DFT results

With CHGNet 0.3.0+D3(BJ) (machine-learned potential), we obtain for InAsO4 (space group P3_121) (ε_biax = +0.8% in the (0001) plane) a strain energy Es of 0.563 meV/atom and an average in-plane stress (σxx + σyy)/2 (tensile > 0) of 0.684 GPa.
With HSE, we obtain for NaMnBi (space group P4/nmm) a magnetization M of 0.00 μB per atom.
With GGA-PBEsol, we obtain for AgTiCo6C2 (space group P4/mmm) (constrained to the MgTiCo6C2 lattice) a DOS within ~0.2 eV of EF of 0.767 states/eV per atom, a spin polarization around the Fermi energy of -50.65 % and a largest on-site spin moment of 0.880 μB.
Calculations on ordered Ba0.5Ca0.5Cd2Sb2 (space group P2/m) (under uniaxial strain of +1.5% in the [010] direction) with PET-OMat-S (machine-learned potential) yield an average volume per atom of 31.9 Å³/atom.
Calculations on ThSe2 (space group Pnma) with optB88-vdW yield an average volume per atom of 25.9 Å³/atom. Experiment gives ThSe2 (Pnma) a volume of 25.41 Å³/atom (diffraction).
Calculations on CrVCN (space group P4/mmm) (on the lattice of CrTiCN) with GGA-PBE yield a DOS within ~0.2 eV of EF of 0.870 states/eV per atom, a mean carrier speed at the Fermi energy of 2.832 10⁵ m/s, a spin polarization around the Fermi energy of 22.62 % and a largest on-site spin moment of 1.565 μB.
With GGA-PBE, we obtain for In2AsSb (space group P-4m2) (at 4.5 GPa) an average volume per atom of 30.2 Å³/atom.
With r²SCAN, we obtain for KScSiO4 (space group P6_3) (constrained to the KAlSiO4 lattice) a me* of 0.59 m_0.
With rev-vdW-DF2, we obtain for SnGeO4 (space group Cmmm) (+1.6% uniaxial strain along [100]) a strain energy Es of 2.755 meV/atom and a uniaxial stress (+ tensile, − compressive) of 4.847 GPa.
Calculations on BaPb2Sn3O9 (space group P4/mmm) with GGA-PBEsol yield a me* of 0.22 m_0.
With rigid-ion Morse (force field), we obtain for Cu2O (space group Pn-3m) (under uniaxial strain of +3% in the [111] direction) (remark: without LO-TO splitting) a maximum zone-center phonon frequency (no LO-TO splitting) of 702 cm-1. In the lab, unstrained Cu2O (cuprite, Pn-3m) shows a highest zone-centre phonon of 605 cm⁻¹ (single crystal, infrared reflectance with Kramers-Kronig transformation).
Calculations on ordered Al0.5Ga0.5P (space group R3m) with GGA-PBE (remark: without LO-TO splitting) yield a maximum zone-center phonon frequency (no LO-TO splitting) of 426 cm-1.
Calculations on ordered WSi1.5Ge0.5 (space group Amm2) (ε_biax = +2.4% in the (001) plane) with rSCAN yield a computed VBM–CBM gap of 0.00 eV.
Calculations on Cu2HgBr4 (space group I-42m) with r²SCAN yield an average volume per atom of 27.6 Å³/atom.
Calculations on B1 GaAs with PW91 yield an average volume per atom of 20.0 Å³/atom. In the lab, GaAs (F-43m) shows a volume of 22.59 Å³/atom (diffraction).
Calculations on hcp La (space group P6_3/mmc) (ε_biax = -1.6% in the (0001) plane) with GGA-PBEsol yield a lowest zone-center optical phonon frequency (negative if imaginary) of 26.04 cm-1.